DFT results

trigonal Cs2TiF6 (caesium hexafluorotitanate) (P-3m1), uniaxial [1-100] strain of +2.4%, laterally clamped by r2SCAN meta-GGA -> strain energy 0.822 meV/atom, applied uniaxial stress (σ > 0 for tension) 1.099 GPa
cubic Be4SeS3 (P-43m) by DFT (PBE) -> calculated direct band gap 2.607 eV
tetragonal LaNi2As2 (P4/nmm) by DFT (PBE) -> a-axis lattice constant 4.257 Å, c lattice constant 9.501 Å; vs experiment: c = 9.47 Å (tetragonal CaBe2Ge2-type, diffraction)
trigonal PdPtSbBi (P3m1), +5.4% shear deformation between [11-20] and [0001] by DFT (PBE) -> mean distance to the closest neighbouring atom 2.765 Å, minimum distance from Bi to its nearest neighbors 2.827 Å, d_max from Bi to its first coordination shell 2.894 Å